crystal, symmetry, experiment, functional, dω/dP of the highest-frequency Γ-point mode [cm⁻¹ per GPa], mode Grüneisen parameter of the highest-frequency zone-center phonon, pressure-induced shift rate of the highest-frequency Raman peak [cm⁻¹ per GPa], smallest zone-centre mode Grüneisen parameter γ_i (ω > 50 cm⁻¹), bulk modulus under hydrostatic pressure [GPa], highest Γ-point phonon frequency without LO–TO splitting [1/cm]
Li1 P1 Zn1, P6₃mc, Li1 P1 Zn1 (F-43m): highest zone-centre phonon 363 cm⁻¹ (Raman scattering), r2SCAN, 5.29, 1.07, 5.38, 0.85, 69, 341